{"compound": "RuFe2Pd", "space_group": "P4/mmm", "method": "PBEsol", "remark": "not the ground state", "formation enthalpy [eV/atom]": 0.2}
{"compound": "TaTiRu2", "space_group": "P4/mmm", "method": "PBE", "formation enthalpy [eV/atom]": -0.5}
{"compound": "vacancy-ordered double perovskite cesium chlorostannate", "method": "r²SCAN", "remark": "doubtful: it includes the strain energy of another functional's geometry", "formation enthalpy [eV/atom]": -1.8}
{"compound": "TaNbN", "space_group": "P4/nmm", "method": "MACE-MPA-0 (machine-learned potential)", "formation enthalpy [eV/atom]": -0.7}
{"compound": "AuCuSnBi", "space_group": "P3m1", "method": "PBE", "formation enthalpy [eV/atom]": 0.0}
{"compound": "ScIn4AlN6", "space_group": "Pm", "method": "PET-OMat-S+D3(BJ) (machine-learned potential)", "formation enthalpy [eV/atom]": -0.4}
{"compound": "cementite-type Pd3P", "method": "r²SCAN", "formation enthalpy [eV/atom]": -0.5}
{"compound": "ordered W0.5Mo0.5Te2", "space_group": "P21/m", "method": "PBE+D3(BJ)", "formation enthalpy [eV/atom]": -0.2}
{"compound": "Fe2CoNi", "space_group": "Pmmm", "method": "r²SCAN", "remark": "doubtful: it includes the strain energy of another functional's geometry", "formation enthalpy [eV/atom]": 0.0}
{"compound": "BiSbS3", "system": "sheet", "method": "PBEsol+D3(BJ)", "remark": "doubtful: it includes the strain energy of another functional's geometry", "formation enthalpy [eV/atom]": -0.3}
{"compound": "CaCu5-type SrPt5", "method": "PBE", "formation enthalpy [eV/atom]": -0.5}
{"compound": "barium orthoplumbate (Ba2PbO4)", "space_group": "Pbam", "method": "r²SCAN", "remark": "doubtful: it includes the strain energy of another functional's geometry", "formation enthalpy [eV/atom]": -2.2}
{"compound": "ordered Hf0.5Ti0.5O2", "space_group": "C2/m", "expt.": "HfTiO4 (orthorhombic alpha-PbO2 type, disordered, Pbcn): formation enthalpy -2034 kJ/mol (powder, 298 K, oxide-melt solution calorimetry with tabulated oxide enthalpies)", "method": "PBEsol", "formation enthalpy [eV/atom]": -3.3}
{"compound": "In3Al3P3Sb2As", "space_group": "P31m", "method": "PBE", "formation enthalpy [eV/atom]": -0.2}
{"compound": "GeTiO3", "space_group": "R-3", "method": "LDA", "remark": "doubtful: it includes the strain energy of another functional's geometry", "formation enthalpy [eV/atom]": -2.6}
{"compound": "SnPb3O4", "space_group": "I4mm", "system": "2D sheet, 1 layer", "method": "r²SCAN+rVV10", "formation enthalpy [eV/atom]": -1.3}